How well do first-principles methods describe schuetteite (Hg3O2(SO4)) (P31)?

Volume. Calculations give 14.27 Å³/atom with r²SCAN+rVV10 and 14.74 Å³/atom with r2SCAN. Experiment gives 14.37 Å³/atom (diffraction).